- Cd2SnGeO6 (space group R3): PBEsol average electron effective mass 0.15 m_e
- A15 IrMo<sub>3</sub>, Au<sub>Ir</sub> defect, 1 in 8: PBEsol length of lattice vector a 4.949 Å, mean distance between the dopant and its 12 nearest neighbours 2.791 Å, ΔV<sub>atom</sub>/V<sub>atom</sub> 0.432 %
- vulcanite (CuTe): PBE+D3(BJ) average volume per atom 21.3 A^3/atom [measured: volume = 22.45 Å³/atom (diffraction)]
- FeB-type SiTi: PBE ΔE<sub>f</sub> -0.77 eV per atom [measured: formation enthalpy = -39.2 kcal/mol, or -0.85 eV/atom (298 K)]
- PdFe (space group R-3m), (11-20) surface, 5.4 Å film: SevenNet-0 (machine-learned potential) surface energy σ 2.09 J/m²
- CdO<sub>6</sub>Sn<sub>2</sub>Zn (space group R3, No. 146), neutral Zn<sub>Cd</sub> defect, 40-atom cell, from the pure elements: PBEsol energy of formation -0.35 eV
- Ga3PAs2 (space group Cm), Ge substituting for As (site 1 of 4), 1 in 8: SevenNet-l3i5 (machine-learned potential) substitution energy 0.82 eV
- N<sub>4</sub>Nb<sub>3</sub>Ta (space group Imm2, No. 44), Bi<sub>Nb</sub> defect (site 2 of 2), 6.67% Bi: PBEsol average DOS within approximately ±0.4 eV of the Fermi level 0.211 states/eV per atom
- CGeSi<sub>2</sub> (space group P-4m2, No. 115), neutral Si<sub>C</sub> defect, 32-atom cell: GFN1-xTB (tight binding) average DOS within approximately ±0.4 eV of the Fermi level 0.108 states/eV per atom
- Al<sub>6</sub>BGaP<sub>8</sub> (space group I-4m2, No. 119), neutral B<sub>P</sub> defect (next to 3 Al and 1 Ga), 32-atom cell, from the pure elements: PBEsol energy of formation 3.41 eV
- Ti3N2 (space group R-3c), (0001) surface, 9.5 Å film: r2SCAN calculated band gap E<sub>g</sub> 0.00 eV
- PtTe (space group R-3m, No. 166), free-standing 2D crystal, 3 layers: r2SCAN vacuum work function 4.70 eV